- O6 Pb1 Sn1 Sr2 (P4mm, #99): SevenNet-0 (machine-learned potential) ΔH_f -1.93 eV/atom
- Cd1 Cl1 In1 S2 (P2/m, #10): WC volume 23.5 Å³ per atom
- 4H-SiC (P63mc, #186), +1.5% biaxial strain in the (0001) plane: DFT (LDA) strain energy per atom 8.584 meV/atom, ⟨σ_∥⟩ (tension positive) 8.824 GPa
- Cd1 Li2 Pb1 (F-43m, #216): DFT-PBEsol volume 20.2 Å³ per atom; vs expt.: volume 19.97 Å³/atom (diffraction)
- cuprite Cu2O: WC elastic constant C44 1.36 GPa, Poisson's ratio (Hill) 0.492, longitudinal wave velocity of the polycrystalline aggregate 4.634 km s⁻¹, aggregate shear-wave velocity V_S 0.578 km s⁻¹, Debye temperature from elastic constants 84.35 K; vs expt.: C44 10.9 GPa (cubic), Poisson's ratio 0.453 (Cu2O type, 293 K, Hill average from single-crystal elastic constants, ultrasonic pulse), longitudinal speed of sound 4.5 km/s (single crystal), Debye temperature 185 K (cuprite, low-temperature limit)
- ordered BaZr0.5Ti0.5O3 (I4/mmm, #139), on the lattice of Sr2ZrTiO6: DFT-HSE06 computed VBM–CBM gap 4.04 eV; vs expt.: unstrained BaZr0.5Ti0.5O3 (alloy, Pm-3m): band gap 3.3 eV (diffuse reflectance)
- ordered Ge1.5Si1.5N4 (P-6, #174), +3% biaxial strain in the (0001) plane: DFT-PBEsol (remark: doubtful) direction-averaged hole mass m_h (harmonic mean) 1.904 mₑ, strain energy per atom 28.63 meV/atom
- Bi1 K1 O6 Zr2 (Pmm2, #25), +3.6% uniaxial strain along [010]: rev-vdW-DF2 (remark: doubtful) conduction-band effective mass 1.30 mₑ